Simulation summary

BEEF-vdW run on trigonal Ta2WC3 (No. 164), compare: mixture finished: formation energy calculated with the BEEF-vdW functional = -0.279 eV/atom, σ(ΔEf) over the BEEF-vdW ensemble = 0.189 eV/atom, spread in the energy relative to the mixture of competing phases = 12 meV per atom, ensemble fraction with E < E(competing-phase mixture) = 0.00 %
BEEF-vdW run on BaYGe2 (Cmcm), compare: mixture finished: formation energy calculated with the BEEF-vdW functional = -0.692 eV/atom, σ(ΔEf) over the BEEF-vdW ensemble = 0.112 eV/atom, spread in the energy relative to the mixture of competing phases = 22 meV per atom, ensemble fraction with E < E(competing-phase mixture) = 1 %
BEEF-vdW run on monoclinic Al3O4(OH) (No. 9), compare: mixture finished: formation energy calculated with the BEEF-vdW functional = -2.643 eV/atom, σ(ΔEf) over the BEEF-vdW ensemble = 0.328 eV/atom, spread in the energy relative to the mixture of competing phases = 5 meV per atom, ensemble fraction with E < E(competing-phase mixture) = 0.00 %
BEEF-vdW run on orthorhombic Ir3Pt2P2 (No. 63), compare: mixture finished: formation energy calculated with the BEEF-vdW functional = -0.335 eV/atom, σ(ΔEf) over the BEEF-vdW ensemble = 0.087 eV/atom, spread in the energy relative to the mixture of competing phases = 24 meV per atom, ensemble fraction with E < E(competing-phase mixture) = 50 %
BEEF-vdW run on orthorhombic HfFeSi3 (No. 20), compare: mixture finished: formation energy calculated with the BEEF-vdW functional = -0.531 eV/atom, σ(ΔEf) over the BEEF-vdW ensemble = 0.205 eV/atom, spread in the energy relative to the mixture of competing phases = 26 meV per atom, ensemble fraction with E < E(competing-phase mixture) = 43 %
BEEF-vdW run on Zr4C3 (C2/c), compare: mixture finished: formation energy calculated with the BEEF-vdW functional = -0.805 eV/atom, σ(ΔEf) over the BEEF-vdW ensemble = 0.178 eV/atom, spread in the energy relative to the mixture of competing phases = 1 meV per atom, ensemble fraction with E < E(competing-phase mixture) = 100 %
BEEF-vdW run on rhombohedral Y3ScO6 (No. 148), compare: mixture finished: formation energy calculated with the BEEF-vdW functional = -3.627 eV/atom, σ(ΔEf) over the BEEF-vdW ensemble = 0.335 eV/atom, spread in the energy relative to the mixture of competing phases = 2 meV per atom, ensemble fraction with E < E(competing-phase mixture) = 92 %
BEEF-vdW run on tetragonal Y2TiN2 (No. 139), compare: mixture finished: formation energy calculated with the BEEF-vdW functional = -1.329 eV/atom, σ(ΔEf) over the BEEF-vdW ensemble = 0.211 eV/atom, spread in the energy relative to the mixture of competing phases = 10 meV per atom, ensemble fraction with E < E(competing-phase mixture) = 0.00 %
BEEF-vdW run on orthorhombic Pt4Au5P (No. 65), compare: mixture finished: formation energy calculated with the BEEF-vdW functional = -0.110 eV/atom, σ(ΔEf) over the BEEF-vdW ensemble = 0.027 eV/atom, spread in the energy relative to the mixture of competing phases = 18 meV per atom, ensemble fraction with E < E(competing-phase mixture) = 21 %
BEEF-vdW run on tetragonal SrO2 (No. 139), compare: structure finished: formation energy calculated with the BEEF-vdW functional = -1.952 eV/atom, σ(ΔEf) over the BEEF-vdW ensemble = 0.280 eV/atom, uncertainty in the energy above the trial's reported lower-energy polymorph = 8 meV per atom, percentage of ensemble members favoring it over the trial's reported lower-energy structure = 0.00 %; vs expt.: formation enthalpy -633.6 kJ/mol (298 K, Kubaschewski thermochemical tables)
BEEF-vdW run on rhombohedral CoGe7 (No. 166), compare: mixture finished: formation energy calculated with the BEEF-vdW functional = 0.020 eV/atom, σ(ΔEf) over the BEEF-vdW ensemble = 0.051 eV/atom, spread in the energy relative to the mixture of competing phases = 27 meV per atom, ensemble fraction with E < E(competing-phase mixture) = 3 %
BEEF-vdW run on tetragonal Rb2KI2 (No. 129), compare: mixture (remark: relaxed again to a volume 9% larger than its try's) finished: formation energy calculated with the BEEF-vdW functional = -1.234 eV/atom, σ(ΔEf) over the BEEF-vdW ensemble = 0.083 eV/atom, spread in the energy relative to the mixture of competing phases = 6 meV per atom, ensemble fraction with E < E(competing-phase mixture) = 0.00 %
BEEF-vdW run on monoclinic ScHf2N (No. 11), compare: mixture finished: formation energy calculated with the BEEF-vdW functional = -0.899 eV/atom, σ(ΔEf) over the BEEF-vdW ensemble = 0.113 eV/atom, spread in the energy relative to the mixture of competing phases = 40 meV per atom, ensemble fraction with E < E(competing-phase mixture) = 9 %
BEEF-vdW run on monoclinic BaLa5Ir3 (No. 11), compare: mixture finished: formation energy calculated with the BEEF-vdW functional = -0.563 eV/atom, σ(ΔEf) over the BEEF-vdW ensemble = 0.205 eV/atom, spread in the energy relative to the mixture of competing phases = 51 meV per atom, ensemble fraction with E < E(competing-phase mixture) = 22 %
BEEF-vdW run on Nb6Si (C2/m), compare: mixture finished: formation energy calculated with the BEEF-vdW functional = -0.253 eV/atom, σ(ΔEf) over the BEEF-vdW ensemble = 0.064 eV/atom, spread in the energy relative to the mixture of competing phases = 7 meV per atom, ensemble fraction with E < E(competing-phase mixture) = 11 %
BEEF-vdW run on TaMo2C2 (P-3m1), compare: mixture finished: formation energy calculated with the BEEF-vdW functional = -0.295 eV/atom, σ(ΔEf) over the BEEF-vdW ensemble = 0.155 eV/atom, spread in the energy relative to the mixture of competing phases = 6 meV per atom, ensemble fraction with E < E(competing-phase mixture) = 39 %
BEEF-vdW run on triclinic BeGeW2Te6 (No. 2), compare: mixture finished: formation energy calculated with the BEEF-vdW functional = -0.093 eV/atom, σ(ΔEf) over the BEEF-vdW ensemble = 0.096 eV/atom, spread in the energy relative to the mixture of competing phases = 7 meV per atom, ensemble fraction with E < E(competing-phase mixture) = 0.00 %
BEEF-vdW run on tetragonal ZnBeTe2 (No. 122), compare: mixture finished: formation energy calculated with the BEEF-vdW functional = -0.397 eV/atom, σ(ΔEf) over the BEEF-vdW ensemble = 0.081 eV/atom, spread in the energy relative to the mixture of competing phases = 9 meV per atom, ensemble fraction with E < E(competing-phase mixture) = 13 %
BEEF-vdW run on orthorhombic YPt (No. 63), compare: elements finished: formation energy calculated with the BEEF-vdW functional = -1.257 eV/atom, σ(ΔEf) over the BEEF-vdW ensemble = 0.195 eV/atom; vs expt.: YPt (Pnma): formation enthalpy -208 kJ/mol (powder, direct synthesis calorimetry at 1473 K)
BEEF-vdW run on orthorhombic CaPdAs (No. 62), compare: elements finished: formation energy calculated with the BEEF-vdW functional = -0.917 eV/atom, σ(ΔEf) over the BEEF-vdW ensemble = 0.123 eV/atom
BEEF-vdW run on cubic VRe (No. 221), compare: elements finished: formation energy calculated with the BEEF-vdW functional = -0.351 eV/atom, σ(ΔEf) over the BEEF-vdW ensemble = 0.018 eV/atom
BEEF-vdW run on monoclinic MgAlGeN3 (No. 4), compare: mixture finished: formation energy calculated with the BEEF-vdW functional = -0.808 eV/atom, σ(ΔEf) over the BEEF-vdW ensemble = 0.234 eV/atom, spread in the energy relative to the mixture of competing phases = 4 meV per atom, ensemble fraction with E < E(competing-phase mixture) = 11 %
BEEF-vdW run on hexagonal GdTaB4 (No. 191), compare: mixture finished: formation energy calculated with the BEEF-vdW functional = -0.703 eV/atom, σ(ΔEf) over the BEEF-vdW ensemble = 0.092 eV/atom, spread in the energy relative to the mixture of competing phases = 36 meV per atom, ensemble fraction with E < E(competing-phase mixture) = 89 %
BEEF-vdW run on Na4CaCd3Zr2O10 (P-1), compare: mixture finished: formation energy calculated with the BEEF-vdW functional = -2.168 eV/atom, σ(ΔEf) over the BEEF-vdW ensemble = 0.259 eV/atom, spread in the energy relative to the mixture of competing phases = 4 meV per atom, ensemble fraction with E < E(competing-phase mixture) = 0.00 %